FeB-type manganese monoboride (Pnma, no. 62); DFT (r2SCAN); a: 5.482 Å; b lattice parameter: 2.957 Å; lattice constant c: 4.107 Å; density: 6.560 g/cc; mean nearest-neighbour distance: 1.977 Å; min. Mn–1NN distance: 2.156 Å [measured: a = 5.563, b = 2.977, c = 4.147 Å (300 K, diffraction, on the paper's own axes), density 6.2 g/cm³ (288 K)]
MgScTiCSn (Pmmm, no. 47), +2.25% strain applied along the [010] axis; DFT (r2SCAN); a: 4.261 Å; b lattice parameter: 4.457 Å; lattice constant c: 4.499 Å; density: 4.817 g/cc; mean nearest-neighbour distance: 2.364 Å; min. Ti–1NN distance: 2.131 Å
HfPdZn₂ (F4̄3m, no. 216); DFT (r2SCAN); a: 6.321 Å; density: 10.93 g/cc; mean nearest-neighbour distance: 2.737 Å
Ta₄FeCo (I422, no. 97); DFT (r2SCAN); a: 6.043 Å; lattice constant c: 5.052 Å; density: 15.09 g/cc; mean nearest-neighbour distance: 2.569 Å; min. Ta–1NN distance: 2.590 Å; longest Ta bond length in the first coordination shell: 3.205 Å
MgY3N (Pm-3m); DFT-PBEsol; a: 4.823 Å; density: 4.515 g/cc; mean nearest-neighbour distance: 2.611 Å
YPdP (P63/mmc); DFT (r2SCAN); a: 4.147 Å; lattice constant c: 7.571 Å; density: 6.666 g/cc; mean nearest-neighbour distance: 2.613 Å; min. Pd–1NN distance: 2.394 Å; longest Pd bond length in the first coordination shell: 2.394 Å
InNiBi (F-43m); DFT (r2SCAN); a: 6.385 Å; density: 9.758 g/cc; mean nearest-neighbour distance: 2.765 Å; mean Bi–neighbor distance (4 nearest neighbors): 2.765 Å
AlB₂N₃ (P4̄m2, no. 115), (001) plane strained biaxially by +0.5%; hybrid DFT (HSE06); a: 2.713 Å; lattice constant c: 11.81 Å; density: 3.464 g/cc; mean nearest-neighbour distance: 1.661 Å; min. Al–1NN distance: 1.811 Å; longest Al bond length in the first coordination shell: 1.821 Å
Y₂CoPdC (P4/mmm, no. 123); DFT (r2SCAN); a: 4.967 Å; lattice constant c: 3.568 Å; density: 6.699 g/cc; mean nearest-neighbour distance: 2.319 Å
Ti₃Ir₂NiAl₃ (P6̄2m, no. 189); DFT (r2SCAN); a: 7.111 Å; lattice constant c: 3.020 Å; density: 8.381 g/cc; mean nearest-neighbour distance: 2.547 Å
Nb₂CuAl₃ (R3̄m, no. 166); DFT (r2SCAN); a: 5.127 Å; lattice constant c: 11.92 Å; density: 6.064 g/cc; mean nearest-neighbour distance: 2.618 Å; mean Nb–neighbor distance (16 nearest neighbors): 2.989 Å
AgHg₂InS₄ (I4̄2m, no. 121); DFT (r2SCAN); a: 5.910 Å; lattice constant c: 11.60 Å; density: 6.166 g/cc; mean nearest-neighbour distance: 2.513 Å; min. In–1NN distance: 2.483 Å; longest In bond length in the first coordination shell: 2.483 Å